sinoite (disilicon dinitride oxide); CHGNet 0.3.0 (machine-learned potential); cell volume per atom: 12.2 A^3/atom; vs experiment: volume 11.76 Å³/atom (diffraction)
VF4 (vanadium tetrafluoride), 2D slab; DFT (PBEsol); valence band maximum below the vacuum level: 7.21 eV
HfS2 (hafnium disulphide), I_S in a sheet, 1 out of 24; MACE-MPA-0 (machine-learned potential); substitution energy E_sub: 0.40 eV
Ge2MoSiO6, 2D slab; DFT (PBE); magnetization M: 0.20 μ_B/atom
rutile (titania), (100) face, film thickness 9.3 Å; SevenNet-0+D3(BJ) (machine-learned potential); E_surf: 1.00 J m-2; vs experiment: TiO2 (rutile, P42/mnm): mean surface energy 2.2 J/m² (anhydrous surface)
ordered Ta0.5Nb0.5Ga3 (space group Cmme, orthorhombic), (110) face, film thickness 6.9 Å; MACE-MPA-0 (machine-learned potential); E_surf: 1.24 J m-2
Ta2O5 (tantala) (space group Cmmm, orthorhombic), (010) face, film thickness 6.6 Å; DFT (PBEsol) (remark: doubtful: it includes the strain energy of another functional's geometry); E_surf: 0.83 J m-2
α-zirconium monosilicide (space group Pnma, orthorhombic), (100) face, film thickness 10.5 Å; DFT (PBE); E_surf: 2.32 J m-2
ordered Sc0.5In0.5N (space group Pmmn, orthorhombic); DFT (PBE); reciprocal of the direction-averaged inverse hole effective mass: 0.590 m₀; Hill shear modulus: 104.3 GPa; VRH-averaged elastic modulus E: 261.6 GPa; Poisson's ratio (Voigt–Reuss–Hill average): 0.254; vL (polycrystal): 7.062 km/s
HgZn2SeTe2 (space group Imm2, orthorhombic); HSE06@PBE; computed energy gap: 1.07 eV
In2GaAlN4 (space group P3m1, trigonal), (11-20) face, film thickness 5.1 Å; CHGNet 0.3.0 (machine-learned potential); E_surf: 0.82 J m-2
Ge2Si (space group P3m1, trigonal), As_Si (site 1 of 2), +4.5% biaxial strain in the (0001) plane (cubic {111}), 1 in 8 substituted; DFT-LDA (remark: doubtful: it includes the strain energy of another functional's geometry); substitution energy E_sub: 0.02 eV